{"compound": "monoclinic ZrTiNbN3", "space_group": "C2/c", "method": "DFT (PBEsol)", "density of states within about 0.4 eV of the Fermi level [states/eV per atom]": 0.413}
{"compound": "orthorhombic Ti2BN", "space_group": "Cmcm", "system": "neutral N monovacancy, calculated in a cell of 32 atoms", "method": "N12", "density of states within about 0.4 eV of the Fermi level [states/eV per atom]": 0.448}
{"compound": "Nb5V", "space_group": "C2/m", "system": "Ta substituting for Nb (site 3 of 3), 1 in 20", "method": "DFT (r2SCAN)", "remark": "doubtful: it includes the strain energy of another functional's geometry", "substitution energy [eV]": 0.0}
{"compound": "Y2Cu2Ga", "space_group": "Cmmm", "method": "hybrid DFT (HSE06)", "remark": "doubtful: it includes the strain energy of another functional's geometry", "energy of formation [eV per atom]": -0.4}
{"compound": "Heusler NbRu2Al", "system": "Ga at the Al position, substitution level 1/8", "method": "hybrid DFT (HSE06)", "substitution energy [eV]": 0.6}
{"compound": "monoclinic W2Mo2NbCrC6", "space_group": "Cm", "method": "hybrid DFT (HSE06)", "density of states within about 0.4 eV of the Fermi level [states/eV per atom]": 0.243}
{"compound": "MgHgSe2", "space_group": "Pna21", "system": "(100) surface, 3.7 Å film", "method": "hybrid DFT (HSE06)", "mean distance to the nearest neighbour [Å]": 2.525, "distance between the film's outermost nuclei [Å]": 1.988, "shortest distance between two atoms [Å]": 2.500}
{"compound": "(0 0 1) orthorhombic Ti3Ga surface", "space_group": "Pmmn", "system": "10.2 Å slab", "method": "PET-OMat-S (machine-learned potential)", "surface energy [J/m²]": 1.7}
{"compound": "monoclinic Sc6AsS5", "space_group": "C2/m", "method": "SevenNet-0 (machine-learned potential)", "remark": "without LO-TO splitting", "top optical phonon [cm⁻¹]": 283}
{"compound": "(1 0 0) tetragonal SrRuP surface", "space_group": "P4/nmm", "system": "10.0 Å slab", "method": "r²SCAN+SOC", "surface energy [J/m²]": 1.2}
{"compound": "La2CuSi", "space_group": "R3m", "system": "neutral O interstitial, 32-atom cell, from the pure elements", "method": "DFT (PBEsol)", "defect formation energy [eV]": -5.3}
{"compound": "cubic RhAsSe", "space_group": "P213", "method": "hybrid DFT (HSE06)", "shear modulus (Hill average) [GPa]": 97.98, "Young's modulus (Hill average) [GPa]": 241.6, "elastic constant C11 [GPa]": 323.0, "elastic constant C12 [GPa]": 64.66, "elastic constant C44 [GPa]": 81.33, "Poisson's ratio (Hill average)": 0.233}
{"compound": "monoclinic Hf2RuAu6", "space_group": "C2/m", "method": "DFT (PBEsol)", "remark": "without LO-TO splitting", "top optical phonon [cm⁻¹]": 178}
{"compound": "Cu6NbWTe8", "space_group": "P-4m2", "system": "neutral Cu vacancy (site 2 of 3), 32-atom cell, from the pure elements", "method": "PET-OMAD-S (machine-learned potential)", "defect formation energy [eV]": 0.5}
{"compound": "(10-10) trigonal Fr2ThI6 surface", "space_group": "P-3m1", "system": "14.5 Å slab", "method": "DFT (PBEsol)", "electron affinity [eV]": 2.4}
{"compound": "TiNiSnS3", "system": "free-standing 2D crystal", "method": "DFT (PBEsol)", "density of states within about 0.4 eV of the Fermi level [states/eV per atom]": 0.352}
{"compound": "monoclinic Cd6Te3S2Se", "space_group": "Cm", "method": "PET-OMat-S (machine-learned potential)", "energy of formation [eV per atom]": -0.5}
{"compound": "orthorhombic La5IrGa2", "space_group": "Pbam", "method": "DFT (r2SCAN)", "density of states within about 0.4 eV of the Fermi level [states/eV per atom]": 0.983}
{"compound": "(1 1 0) cubic Sr2AgBi surface", "space_group": "Fm-3m", "system": "11.2 Å slab", "method": "r²SCAN+D4", "ionization potential [eV]": 2.9}
{"compound": "(0001) rhombohedral Ti2Pt3Zn2 surface", "space_group": "R-3m", "system": "19.9 Å slab", "method": "SevenNet-0 (machine-learned potential)", "surface energy [J/m²]": 0.7}
{"compound": "cubic Yb4Rh7Sb6", "space_group": "Im-3m", "method": "DFT (r2SCAN)", "remark": "doubtful: two programs disagree under PBEsol", "density of states within about 0.4 eV of the Fermi level [states/eV per atom]": 3.596}
{"compound": "GdNiO3", "space_group": "Pnma", "system": "(100) surface, 5.5 Å film", "method": "hybrid DFT (HSE06)", "net moment [μB per atom]": 1.6}
{"compound": "rhombohedral Ti3Si5C8", "space_group": "R3m", "method": "DFT (r2SCAN)", "energy of formation [eV per atom]": -0.3}
{"compound": "orthorhombic Mg2Pb3Se3S2", "space_group": "Imm2", "method": "DFT (LDA)", "remark": "doubtful: it includes the strain energy of another functional's geometry", "energy of formation [eV per atom]": -0.8}
{"compound": "tetragonal AgGaGeSe4", "space_group": "I-4", "system": "neutral Ga monovacancy, calculated in a cell of 56 atoms", "observed": "undoped Ag0.5Ga0.5Ge0.5Se2 (alloy, I-42d): band gap 1.86 eV", "method": "hybrid DFT (HSE06)", "calculated widest gap near the Fermi level [eV]": 1.317, "calculated gap between filled and empty levels [eV]": 1.317, "net spin moment of the cell [μB]": 1, "largest spin moment on one atom [μB]": 0.289}
{"compound": "trigonal ZrSn2S6", "space_group": "P-31m", "system": "free-standing 2D crystal, 1 layer thick", "method": "rVV10", "energy of formation [eV per atom]": -0.7}
{"compound": "rhombohedral ZnReF6", "space_group": "R-3", "method": "DFT (LDA)", "calculated widest gap near the Fermi level [eV]": 1.019, "calculated gap between filled and empty levels [eV]": 1.019}
{"compound": "MnCo3Al2", "space_group": "P4/mmm", "system": "(101) surface, 5.4 Å film", "method": "DFT (PBEsol)", "calculated band gap [eV]": 0.0}
{"compound": "YGa3", "space_group": "Pm-3m", "system": "(111) surface, 7.3 Å film", "method": "DFT (LDA)", "remark": "doubtful: it includes the strain energy of another functional's geometry", "surface energy [J/m²]": 1.2}
{"compound": "MnFe6PtNi8", "space_group": "I4mm", "method": "DFT (r2SCAN)", "density of states within about 0.4 eV of the Fermi level [states/eV per atom]": 0.639, "spin polarisation near the Fermi level [%]": -59.52, "largest spin moment on one atom [μB]": 3.566}
{"compound": "MgYAu2", "space_group": "P63/mmc", "system": "(10-10) surface, 12.0 Å film", "method": "hybrid DFT (HSE06)", "work function [eV]": 3.6}
{"compound": "Ca3Pt4Ga2", "space_group": "C2/m", "method": "mTASK", "remark": "doubtful", "density of states within about 0.2 eV of the Fermi level [states/eV per atom]": 0.383}